Simulation summary

La<sub>3</sub>CuGeSe<sub>7</sub> (space group P6<sub>3</sub>, hexagonal)
functional: optB88-vdW
unit-cell edge length a: 10.769 Å
c: 6.194 Å
experiment: a = 10.62 Å (hexagonal)

BaEr2CuO5 (space group Pnma)
functional: r2SCAN+U
mean atomic volume: 13.3 Å³/atom
experiment: volume 13.53 Å³/atom (diffraction)

orthorhombic ZnGeN<sub>2</sub>
functional: r2SCANh
computed minimum direct band gap: 3.13 eV
experiment: band gap 3.4 eV (direct)

ilmenite NiTiO<sub>3</sub> (space group R-3, rhombohedral)
functional: r2SCAN+rVV10
remark: the highest polar mode's
ω<sub>TO</sub>(Γ): 679 cm⁻¹

thallium cadmium tin selenide Tl<sub>2</sub>CdSnSe<sub>4</sub> (space group I-42m, tetragonal)
functional: r²SCAN
cohesive energy E<sub>coh</sub>: 2.89 eV per atom

HgCr2Se4 (space group Fd-3m)
functional: rVV10
magnetization M: 0.86 μB per atom
experiment: net moment 0.857 μB/atom (give or take 0.1, at 2 K, by magnetometry, on a single crystal)

cesium indium telluride CsInTe<sub>2</sub> (space group C2/c, monoclinic)
functional: HSE06+D3
remark: it relaxed far from the starting structure
computed minimum direct band gap: 2.39 eV

thallium telluride Tl<sub>2</sub>Te<sub>3</sub> (space group Cc, monoclinic)
functional: HSE06+D3
E<sub>f</sub>: -0.14 eV per atom
experiment: Tl2Te3 (C2/c): formation enthalpy -90.2 kJ/mol (at 298 K, by electromotive force measurements)

L21 Cu<sub>2</sub>MnAl
functional: PBE0
magnetization M: 1.03 μB per atom
experiment: saturation moment per atom 1.02 μB (printed as average moment per Mn atom)

orthorhombic Bi<sub>2</sub>S<sub>3</sub>
functional: vdW-DF3-opt2, Reuss's bound, as under hydrostatic pressure
bulk modulus: 37 GPa
experiment: bulk modulus 36.6 GPa

hP12-WB<sub>2</sub>
functional: MS2
polycrystalline shear modulus G: 233 GPa
polycrystalline elastic modulus E: 570 GPa
isotropic Poisson ratio ν: 0.222
second-order elastic constant C<sub>11</sub>: 634 GPa
second-order elastic constant C<sub>12</sub>: 154 GPa
second-order elastic constant C<sub>13</sub>: 206 GPa

anosovite-type Ta<sub>3</sub>N<sub>5</sub>
functional: PBE
mean atomic volume: 13.0 Å³/atom
experiment: volume 12.82 Å³/atom (diffraction)

mercury fluoride HgF<sub>2</sub> (space group Fm-3m, cubic)
functional: PBE
computed minimum direct band gap: 0.92 eV

cesium bismuth telluride CsBi<sub>4</sub>Te<sub>6</sub> (space group C2/m, monoclinic), on the r2SCAN+rVV10 structure
functional: r2SCANh
computed minimum direct band gap: 0.89 eV
experiment: band gap 0.1 eV (powder, 295 K, infrared diffuse reflectance)

α-AgGaO2 (space group R-3m)
functional: rVV10
mean atomic volume: 12.7 Å³/atom
experiment: AgGaO2 (Pna21): volume 13.59 Å³/atom (293 K, diffraction)

hexagonal CdSe
functional: r2SCAN+D4
E<sub>f</sub>: -0.75 eV per atom
experiment: formation enthalpy -136.6 kJ/mol (α, 298.15 K, emf)

cesium thulium cadmium telluride CsTmCdTe<sub>3</sub> (space group Cmcm, orthorhombic)
functional: PBE+D3
E<sub>f</sub>: -1.05 eV per atom

α-ZrCr<sub>2</sub>
functional: optB86b-vdW
bulk modulus: 188 GPa
experiment: bulk modulus 162 GPa (C15)

γ-CuI (space group F-43m)
functional: vdW-DF-cx
unit-cell edge length a: 5.982 Å
experiment: a = 6.04 Å (zincblende (B3), 298 K)

vacancy-ordered double perovskite Rb<sub>2</sub>SnBr<sub>6</sub> (space group Fm-3m, cubic)
functional: HSE06, corrected for spin-orbit coupling
computed minimum direct band gap: 2.45 eV

barium tin sulfide BaSn<sub>2</sub>S<sub>5</sub> (space group Pccn, orthorhombic)
functional: B3LYP
mean atomic volume: 28.1 Å³/atom
experiment: volume 25.21 Å³/atom (293 K, diffraction)

GdAgGe (space group P-62m)
functional: optB86b-vdW
magnetization M: 2.34 μB per atom

wolframite InTaO<sub>4</sub> (space group P2/c, monoclinic), on the r2SCAN structure
functional: LAK
computed minimum direct band gap: 4.71 eV

fcc Ca (space group Fm-3m)
functional: LDA
second-order elastic constant C<sub>33</sub>: 23.7 GPa
second-order elastic constant C<sub>44</sub>: 11.6 GPa
second-order elastic constant C<sub>66</sub>: 11.6 GPa
experiment: C44 16 GPa

chalcopyrite CdGeP<sub>2</sub> (space group I-42d, tetragonal)
functional: vdW-DF3-opt2
mean atomic volume: 22.6 Å³/atom
experiment: volume 22.15 Å³/atom (diffraction)

neodymium titanium oxide Nd<sub>2</sub>Ti<sub>2</sub>O<sub>7</sub> (space group P2<sub>1</sub>, monoclinic)
functional: r2SCAN+D4
static relative permittivity: 36.1
experiment: static permittivity 36 (ceramic, at 9.1 GHz)

pseudobrookite-type MgTi<sub>2</sub>O<sub>5</sub>
functional: r2SCAN+D4
bulk modulus: 180 GPa
experiment: bulk modulus 167 GPa (single crystal, high-pressure single-crystal X-ray diffraction to 8 GPa)

FeSi-type OsSi (space group P213)
functional: revPBE
E<sub>f</sub>: -0.34 eV per atom
experiment: formation enthalpy -65.2 kJ/mol (298 K)

PdIn (space group Pm-3m)
functional: optB86b-vdW
longitudinal sound velocity: 3.96 km/s
transverse speed of sound: 1.70 km/s
Debye characteristic temperature: 217 K

monoclinic NaNiO<sub>2</sub>
functional: AM05
mean atomic volume: 9.9 Å³/atom
experiment: volume 9.98 Å³/atom (diffraction)

L21 Ni<sub>2</sub>VGa
functional: r2SCAN+D4
mean atomic volume: 11.7 Å³/atom
experiment: volume 12.23 Å³/atom (diffraction)

HfAu<sub>3</sub> intermetallic (space group Pmmn, orthorhombic)
functional: PET-OMATPES (a learned potential that was trained on r2SCAN), at its own relaxed structure and not DFT's
mean atomic volume: 17.9 Å³/atom